Computed values

crystal  space group  case  functional  remark  result  measured
FeSi-type OsSi  P213  (001) surface, 7.2 Å film  LAK  doubtful: it includes the strain energy of another functional's geometry  surface energy σ 2.6 J m⁻²  -
germanium  -  v_Ge×, calculated in a cell of 32 atoms  GGA-PBE  -  mean outward displacement of first-shell atoms from the defect site -0.209 Å; maximum host-atom displacement 0.209 Å  -
3R-molybdenum(IV) sulfide  -  -  LDA  -  volume per atom 17 Å^3/atom  volume 17.61 Å³/atom (diffraction)
HPSr₂  P3m1  Ba_Sr (6-fold site), site fraction 1/18  GGA-PBE  -  calculated max. energy gap near E_F 1.593 eV; calculated E_gap (HOMO-LUMO) 1.593 eV  -
CNZr₂  R3̄m  (101̄0) surface, 4.7 Å thick layer  GGA-PBE  -  electronic DOS in a window of about ±0.2 eV centered on the Fermi energy 0.557 states/eV per atom  -
CdMgO₃Zn  P2₁  Zn_Cd×, calculated in a cell of 24 atoms  HSE06@PBE  -  calculated max. energy gap near E_F 2.540 eV; calculated E_gap (HOMO-LUMO) 2.540 eV  -
rutile molybdenum dioxide  -  (100) surface, 9.3 Å thick layer  GGA-PBE  -  vacuum work function 4.7 eV  MoO2 (P21/c): work function 5.9 eV (photoemission spectroscopy)
Hf₃MoN₂  C2  -  r²SCAN  -  volume per atom 15 Å^3/atom  -
MoN₂Ti  P6̄m2  C_N, 5.56% C-doped, under +0.8% (0001) epitaxial strain  LDA  -  electronic DOS in a window of about ±0.4 eV centered on the Fermi energy 0.368 states/eV per atom  -
CNNbTa  Pmm2  Hᵢ×, 32 atoms per supercell, pure elements as reference  r²SCAN+SOC  doubtful: it includes the strain energy of another functional's geometry  energy of formation -0.2 eV  -
CuPt-type In₀.₅Ga₀.₅P  -  -  HSE06@PBE  -  calculated band gap E_g 1.4 eV  band gap 1.85 eV (CuPt-ordered, 298 K, ordered alloy, smallest gap observed)
S₅SeSn₃  -  2D form  LDA  doubtful  ionization energy 6.7 eV  -